* LiIO3 [P63]: DFT (LDA) lattice constant a 5.317 Å, lattice constant c 4.899 Å [experiment: a = 5.48, c = 5.17 Å (E2_3)]
* YAG (Y3Al5O12) [Ia-3d]: DFT (LDA) lattice constant a 11.879 Å [experiment: a = 12.01 Å (cubic, 300 K)]
* α-CdSO4 [Pmn21]: revPBE lattice constant a 6.589 Å, lattice constant b 4.996 Å, lattice constant c 5.013 Å [experiment: a = 6.558, b = 4.698, c = 4.719 Å (diffraction, on the paper's own axes)]
* hcp hafnium [P6_3/mmc]: B3LYP lattice constant a 3.232 Å, lattice constant c 5.111 Å [experiment: a = 3.195, c = 5.051 Å (hcp)]
* InNaTe2 [I4/mcm]: r²SCAN+D4 lattice constant a 8.314 Å, lattice constant c 7.218 Å [experiment: a = 8.33 Å]
* Na3MoO4Cl [P4/nmm]: HSE06+D3 lattice constant a 7.373 Å, lattice constant c 5.241 Å [experiment: a = 7.494, c = 5.341 Å (296 K, diffraction)]
* γ-indium monoselenide [R3m]: LAK lattice constant a 4.139 Å, lattice constant c 25.885 Å [experiment: a = 4.001 Å (γ, single crystal)]
* Cr2SiO4 (chromium(II) orthosilicate) [Fddd]: r²SCAN0 lattice constant a 5.663 Å, lattice constant b 9.658 Å, lattice constant c 11.134 Å [experiment: a = 5.701, b = 9.585, c = 11.165 Å (diffraction, on the paper's own axes)]
* γ-tin(IV) nitride: r²SCAN+rVV10 lattice constant a 9.016 Å [experiment: a = 9.037 Å (γ, spinel)]
* hexagonal close-packed osmium: DFT (r2SCAN) lattice constant a 2.738 Å, lattice constant c 4.316 Å [experiment: a = 2.74, c = 4.33 Å (hexagonal)]
* CsDyZnTe3 [Cmcm]: BEEF-vdW lattice constant a 4.470 Å, lattice constant b 17.388 Å, lattice constant c 11.803 Å [experiment: a = 4.384, b = 16.709, c = 11.619 Å (153 K, diffraction, on the paper's own axes)]
* rhombohedral bismuth: DFT (r2SCAN) lattice constant a 4.543 Å, lattice constant c 12.282 Å [experiment: a = 4.546, c = 11.862 Å (rhombohedral layered (hexagonal setting), single crystal, 300 K, X-ray diffraction)]